First-principles data

We ran hybrid DFT (HSE06) on monoclinic Sc4TeSe5 (C2, No. 5) and found that its calculated lowest direct bandgap is 1.880 eV and its hole eff. mass (directional harmonic avg.) is 0.373 m₀.
We ran r²SCAN+rVV10 on gamma-germanium telluride (Pnma, No. 62) (under an applied pressure of 4 GPa) and found that its distance from Ge to its farthest first-shell neighbor is 2.908 Å and its dilatation ΔV/V is -8.546 %.
When rhombohedral AlAgF6 (R-3, No. 148) (uniaxial [0001] strain of -3%, laterally clamped) is calculated with PET-OMAD-S (machine-learned potential), the elastic strain energy is 3.008 meV atom⁻¹ and the tension-positive uniaxial stress is -2.786 GPa.
We ran HSE06+D3(BJ) on Sn2Pt3S4Se6 (P3m1) (remark: doubtful: it includes the strain energy of another functional's geometry) and found that its E_form is -0.47 eV atom⁻¹.
When trigonal Nb2Sn2S7Se (P3m1, No. 156) is calculated with r²SCAN+rVV10, the compression modulus is 40 GPa.
We ran hybrid DFT (HSE06) on rhombohedral CdAl4Sb4Se (R3m, No. 160) (under uniaxial strain of +1.2% in the [11-20] direction) and found that its calculated lowest direct bandgap is 1.505 eV, its elastic strain energy is 0.994 meV atom⁻¹ and its tension-positive uniaxial stress is 0.930 GPa.
When La2NOCl (P3m1) is calculated with SevenNet-l3i5 (machine-learned potential), the atomic volume is 21.6 A^3/atom.
When Zr3Se5Te (R3) is calculated with N12 (remark: doubtful: it includes the strain energy of another functional's geometry), the E_form is -1.18 eV atom⁻¹.
When Ba2C2I (C2/c) is calculated with SevenNet-0 (machine-learned potential) (remark: doubtful: it relaxed to a cell whose proportions differ from the given one's by over 8%; without LO-TO splitting), the highest-frequency Γ mode without LO–TO splitting is 1703 1/cm.
We ran revPBE0 on tetragonal zinc phosphide and found that its calculated lowest direct bandgap is 1.745 eV. As measured, it has a band gap of 1.5 eV (tetragonal, direct).
When pyrochlore-type indium disilicate (under an applied pressure of 10 GPa) is calculated with DFT (r2SCAN), the atomic volume is 9.2 A^3/atom. In experiments on In2Si2O7 (C2/m) at ambient pressure, the volume is 11.89 Å³/atom (300 K, diffraction).
We ran DFT-PBEsol on tetragonal CaSc2Te4 (I422, No. 97) and found that its hole eff. mass (directional harmonic avg.) is 0.634 m₀.
When cubic Ca6AlFeO2 (Fm-3m, No. 225) is calculated with MGGAC, the average DOS within approximately ±0.2 eV of the Fermi level is 0.384 states/eV per atom, the spin polarization near EF is 70.30 % and the max. atomic spin moment ms is 3.156 μ_B.
When rhombohedral In4Ga3P3As4 (R3m, No. 160) is calculated with PET-OMat-S (machine-learned potential) (remark: without LO-TO splitting), the highest-frequency Γ mode without LO–TO splitting is 340 1/cm.
When hexagonal CaCu3Si2 (P6/mmm, No. 191) is calculated with DFT (LDA), the average DOS within approximately ±0.2 eV of the Fermi level is 0.368 states/eV per atom.
When MnSe2 (P-3m1) (spins up-up-down) is calculated with rev-vdW-DF2, the net magnetization is 0.31 μ_B/atom. When MnSe2 (P-3m1) is measured, the saturation moment per atom is 1.3 μB (monolayer, film, approximate, MBE-grown on GaSe-seeded GaAs).
When tetragonal RhCu3Al4 (P4/mmm, No. 123) is calculated with DFT (LDA), the calculated VBM–CBM gap is 0.00 eV.
We ran r²SCAN+rVV10 on monoclinic HfSnPt2Se8 (P2/m, No. 10) (ε_biax = -0.75% in the (001) plane) and found that its calculated lowest direct bandgap is 1.042 eV.
We ran HSE06+D3(BJ) on orthorhombic TaSe5 (Cmcm, No. 63) (under an applied pressure of 3 GPa) and found that its calculated VBM–CBM gap is 0.00 eV.
We ran DFT (r2SCAN) on hexagonal zinc sulfide (P63mc, No. 186) (under uniaxial strain of +2.25% in the [1-100] direction) and found that its atomic volume is 19.7 A^3/atom. Experimentally, unstrained ZnS (16-layer polytype, P63mc) has a volume of 19.78 Å³/atom (diffraction).
When orthorhombic InGaS3 (Cmc21, No. 36) is calculated with rev-vdW-DF2, the atomic volume is 22.5 A^3/atom.
When CdSnSi2O7 (C2) is calculated with QSGW, the calculated VBM–CBM gap is 6.49 eV.
When Sc3UCo6Ge2 (P3m1) (+1% biaxial strain in the (0001) plane) is calculated with DFT (r2SCAN), the a is 5.098 Å, the cell parameter along the c axis is 7.508 Å, the D_calc is 8.566 g/cm³, the mean distance to the closest neighbouring atom is 2.495 Å, the shortest Co–neighbor distance in the first coordination shell is 2.364 Å and the distance from Co to its farthest first-shell neighbor is 2.960 Å.
When triclinic C18H16N4O2 (P-1, No. 2) is calculated with r²SCAN+D3(BJ) (remark: doubtful), the lattice constant b is 7.116 Å. In experiments on it, a = 5.416, b = 7.29, c = 10.426 Å (single crystal, 293 K, single-crystal X-ray diffraction, on the paper's own axes).